AlGa5Se6, neutral selenium on the gallium site (Se_Ga) (site 3 of 3) in a sheet, 36-atom supercell
functional: HSE06@PBE
remark: doubtful
ionization potential (IP): 5.71 eV

wurtzite cadmium telluride
functional: HSE06@PBE
computed largest energy gap near the Fermi level: 1.456 eV
computed E_LUMO − E_HOMO: 1.456 eV
lab value: CdTe (wurtzite, P63mc): band gap = 1.53 eV (nanostructure, micro-photoluminescence)

Bi2InSb3Te9 [No. 8], 2D sheet, 2-layer stack
functional: PBE+D3(BJ)
remark: doubtful
ionization potential (IP): 4.97 eV

GaVC2 [P63mc], (10-10) surface, 11.4 Å film
functional: PBE
surface formation energy: 1.62 J/m^2

KNi2Se2 [I4/mmm], (100) surface, 3.9 Å film
functional: BLYP
average DOS within approximately ±0.2 eV of the Fermi level: 1.032 states/eV per atom

ordered Rb0.25Na0.75F [No. 221]
functional: PBEsol
remark: doubtful
harmonic mean of the directional hole effective masses: 1.489 mₑ

ordered In0.5Al0.5As0.5Sb0.5 [No. 6]
functional: RPBE
mean atomic volume: 30.4 Å3/atom

ordered InP0.5Sb0.5 [No. 160]
functional: PBE
remark: doubtful
average DOS within approximately ±0.2 eV of the Fermi level: 0.043 states/eV per atom

zinc-blende tantalum carbide (110) surface, thickness t = 10.2 Å
functional: PBEsol
mean nearest-neighbor separation: 2.038 Å
slab thickness d between the centres of the outermost atoms: 8.594 Å
smallest interatomic separation: 2.006 Å

ordered KPbP0.5Sb0.5 [No. 156]
functional: PBE
computed band gap Eg: 0.30 eV

ZrSe2 (zirconium diselenide) [No. 164], antimony dopant on a selenium site (Sb_Se), +0.75% (0001) epitaxial strain, dopant fraction 1/18
functional: PBE
remark: doubtful
total magnetization of the cell: 0.171 μB
maximum spin magnetic moment on a single atom: 0.029 μB

GeSiN2O [No. 8]
functional: PBEsol
a: 5.637 Å
lattice parameter b: 9.111 Å
c-axis lattice parameter: 4.994 Å

PbSnSe2 (11-20) surface [No. 166], thickness t = 8.7 Å
functional: PBE
ionization potential (IP): 4.64 eV

AlInGaPSb2 (110) surface [No. 20], thickness t = 11.5 Å
functional: PBE0@PBE
EA: 3.06 eV

Ge3C [No. 8], indium dopant on a germanium site (In_Ge) (site 1 of 12), on 1 of 36 sublattice sites
functional: PBEsol
remark: doubtful: it relaxed to a cell whose proportions differ from the given one's by over 8%
average DOS within approximately ±0.4 eV of the Fermi level: 0.138 states/eV per atom

Ga2AlPAs2 [Imm2]
functional: PBEsol+D3
formation energy from the elements: -0.38 eV/atom

PtTeS, 2D sheet
functional: HSE06@PBE
computed band gap Eg: 0.90 eV

ordered NbAs0.5P0.5 [No. 7]
functional: PBEsol
remark: doubtful: it includes the strain energy of another functional's geometry
formation energy from the elements: -0.89 eV/atom

W3GeSi5 [No. 42], neutral silicon-site vacancy (V_Si) (next to 1 Ge, 4 Si and 5 W), 27-atom supercell, elemental reference states
functional: PBEsol
energy of formation: 2.69 eV

NbP (niobium phosphide) [No. 109], (110)-oriented surface, thickness t = 7.0 Å
functional: vdW-DF-C09
E_vac − EF: 3.93 eV

YScInN3 (11-20) surface [No. 156], thickness t = 6.7 Å
functional: PBE
mean nearest-neighbor separation: 2.151 Å
slab thickness d between the centres of the outermost atoms: 5.147 Å
smallest interatomic separation: 2.058 Å

CsKSnCl6 [F-43m]
functional: MACE-MPA-0 (machine-learned potential)
bulk modulus: 7 GPa

SnSi5C6 [No. 156], phosphorus dopant on a silicon site (P_Si) (site 4 of 5), on 1 of 15 sublattice sites
functional: PBE
a: 3.167 Å
c-axis lattice parameter: 15.66 Å
mean dopant–neighbour distance over the 4 closest atoms: 1.843 Å
relative variation of the volume per atom: -0.691 %

Al3B2P2As3 [R3m], C substituting for P (next to 1 B), 1 in 6
functional: SevenNet-l3i5 (machine-learned potential)
ΔE_sub: 1.04 eV